Calculated properties

GW (G0W0 from r2SCAN) gives MgZn3STe3 [Pm] a theoretical E_g of 1.74 eV.

BEEF-vdW gives TiV2Si6 (titanium vanadium silicide) [No. 21] (at the lattice parameters of TiNb2Si6) a theoretical E_g of 0.00 eV.

GGA-PBEsol gives BaCrF6 [R-3m] (+1% biaxial strain in the (0001) plane) a theoretical E_g of 0.00 eV.

HSE06+D3(BJ) predicts that TaMoS3Te [No. 156] (under biaxial strain of -1% in the (0001) plane) has a theoretical E_g of 0.00 eV.

MS2 gives Li2HgGeS2Se2 [No. 5] a theoretical E_g of 1.75 eV.

GLLB-SC predicts that kesterite Cu2ZnGeS4 [I-4] (-3% biaxial strain in the (110) plane) has a theoretical E_g of 2.04 eV. Experiment gives unstrained Cu2ZnGeS4 (I-4) a band gap of 2.25 eV (single crystal, spectroscopic ellipsometry at room temperature).

HSE predicts that BaMgAu2Sn [I-4m2] has a theoretical E_g of 0.00 eV.

r²SCAN predicts that Mo4Sn3PbO16 (molybdenum tin lead oxide) [No. 146] has a theoretical E_g of 3.28 eV.